Calculated properties

| Formula | Space group | Case | Theory | Volume [Å^3/atom] | observed |
|---|---|---|---|---|---|
| SrPbSO6 | #149 | - | LDA | 13 | - |
| PdAuIn | #74 | - | PET-OMat-S (machine-learned potential) | 21 | - |
| Ge8Si7C | #160 | - | PBEsol | 20 | - |
| SO2 | #19 | at 8 GPa | r²SCAN+D3(BJ)-ATM | 13 | SO2 (Aea2) at ambient pressure: volume = 18.45 Å³/atom (143 K, diffraction) |